Simulation summary

* lead tetraborate [#31]: PET-OMATPES (a learned potential that was trained on r2SCAN), at its own relaxed structure and not DFT's volume 8.6 Å³/atom [observed: volume 8.58 Å³/atom (293 K, diffraction)]
* Sm₂Mn₃Sb₄S₁₂ [#12]: PBE+U volume 22.8 Å³/atom [observed: volume 22.05 Å³/atom (293 K, diffraction)]